Calculated properties

formula, space group, system, experiment, functional, remark, result
Ba2ZrIrO6, "Fm-3m, no. 225", -, -, r²SCAN, -, Fermi-level DOS including spin-orbit effects 0.22 per eV per atom
FePS, "P21/c, no. 14", -, -, HSE06+SOC, -, electrical conductivity per relaxation time σ/τ of the undoped material at 600 K 8.1e-05 ×10¹⁸ per Ω m s; electrical conductivity per relaxation time σ/τ of the undoped material at 900 K 0.0066 ×10¹⁸ per Ω m s
spinel LiCrGeO4, "Imma, no. 74", -, -, r2SCAN+SOC, -, orbital moment μ_L of Cr for spins parallel to the a axis -0.023 Bohr magnetons; orbital moment μ_L of Cr for spins parallel to the c axis -0.021 Bohr magnetons
Pt2AuAl2, "P4/mbm, no. 127", 197Au Mössbauer spectrum, -, r²SCAN, -, Au quadrupole splitting 1.07 mm/s; EFG tensor eigenvalue V_zz for Au 10.1 ×10²¹ V/m²; η_Q(Au) 0.00
KNdGeS4, "P21, no. 4", -, -, r2SCAN+rVV10 and r2SCAN, -, polaron-renormalized hole effective mass 2.2 m₀
AgSnAsTe3, "P21/m, no. 11", mobile holes (h⁺), -, r2SCAN+SOC, "The undoped crystal's own electrons and holes change the coefficient by 10 μV/K or more up to 10¹⁹ per cm³ at 600 K and up to 10²⁰ at 900 K, and the second set's often at heavier doping and lower temperature too. Those values, of which some even have their sign reversed, hang on the gap, and on giving electrons and holes the same relaxation time. r2SCAN usually makes a gap too narrow. HSE06 gives these bands a gap of 0.53 eV", maximum S²σ/τ at room temperature 21 ×10¹⁰ W/(m K² s); maximum S²σ/τ at 600 K 32 ×10¹⁰ W/(m K² s); maximum S²σ/τ at 900 K 41 ×10¹⁰ W/(m K² s)
monolayer Bi2Se3 on 1T-TaSe2, -, -, -, r2SCAN+rVV10 with HSE06 band edges, "this method failed a lab check: a barrier's change between two contacts, against spectra", n-type SBH -0.50 eV
GaMo4Se8, F-43m, -, -, HSE, -, calculated bandgap energy 1.04 eV
brannerite-type ZnV2O6, -, -, -, r²SCAN, -, electron polaron mass 8.9 m₀
Ba3AsS, "P21/m, no. 11", -, -, r2SCAN+rVV10, -, magnetic moment per atom 0.00 μ_B/atom
PbI2 on ZrS2, -, -, -, HSE06 with a spin-orbit shift, -, calculated energy gap of the bottom layer 1.981 eV; calculated energy gap of the top layer 2.450 eV
Ga2AsSb(001)/ErS interface, -, -, -, r2SCAN with HSE06 band edges, this method failed its lab check; 4f levels left out, n-type SBH -0.24 eV
Sm2Cu2In, "P4/mbm, no. 127", -, -, r²SCAN, -, energy above the ground-state hull 0.0 meV per atom
Nb2NiSe2S4, "C2/m, no. 12", mobile holes (h⁺), -, HSE06+SOC, -, "S (900 K, doping 1e+21 cm⁻³) -1 μV/K"
AgAu2Te4, I41/a, 197Au Mössbauer spectrum, -, r2SCAN+rVV10, -, Au quadrupole splitting 3.29 mm/s; EFG tensor eigenvalue V_zz for Au 31.0 ×10²¹ V/m²; η_Q(Au) 0.06
Bi2MnTeO8, C2/m, -, -, r2SCAN+U, -, max. atomic-sphere spin moment m_s 3.35 Bohr magnetons
ZnIrNbO6, P42nm, 193Ir Mössbauer spectrum, -, r²SCAN, -, isomeric shift of iridium referred to Ir metal -0.20 mm/s; Ir quadrupole splitting 3.29 mm/s; EFG tensor eigenvalue V_zz for Ir 21.2 ×10²¹ V/m²; η_Q(Ir) 0.14
Sr2CuInO3S, "P4/nmm, no. 129", -, "band gap = 2.29 eV (powder, diffuse reflectance)", GW (G0W0 from r2SCAN), -, calculated minimum direct band gap 2.35 eV; calculated E_g (with SOC) 2.33 eV; calculated smallest direct gap including spin–orbit coupling (SOC) 2.33 eV
Co2C, Pnnm, -, -, r2SCAN+SOC, -, magnetocrystalline anisotropy energy per unit volume 1.13 MJ/m³; magneto-crystalline anisotropy energy E_MCA 0.095 meV per magnetic atom
MgMnP2O7, "C2, no. 5", at 300 kelvin, -, r2SCAN+U, -, a-axis κ_ph within one 100 nm crystallite 1.6 W m⁻¹ K⁻¹; κ_L ∥ b (within one 100 nm grain) 1.4 W m⁻¹ K⁻¹; intragrain lattice thermal conductivity along c for a grain size of 100 nm 1.9 W m⁻¹ K⁻¹
TaNb2Ir, "P42/mmc, no. 131", 193Ir Mössbauer spectrum, -, r²SCAN, -, Ir quadrupole splitting -0.65 mm/s; EFG tensor eigenvalue V_zz for Ir -4.04 ×10²¹ V/m²; η_Q(Ir) 0.52
K2Tl2S3, "C2/m, no. 12", -, -, r2SCAN+rVV10 shifted to the HSE06 gap, -, real refractive index (589 nm) 2.28
Sr2Zn, "I4/mmm, no. 139", -, -, r²SCAN, -, (ρλ)_max (worst transport axis) 37.6 ×10⁻¹⁶ Ω m²
Ba2LaBiO6, "C2/m, no. 12", point defect Bi_{La}, -, r2SCAN with HSE06 band edges, further charges may be stable, zero-phonon line energy E_ZPL for capture of an electron by the defect with charge +1 1.87 eV; lattice relaxation energy for electron capture by the +1 charge state 0.58 eV; mean energy of the phonons coupled to electron capture by a center of charge +1 63 meV; lower bound on the HR factor for electron capture at charge +1 9.2; classical electron capture barrier ΔE_b (initial charge +1) 0.73 eV; peak emission energy E_em for electron capture at charge +1 (if radiative) 1.29 eV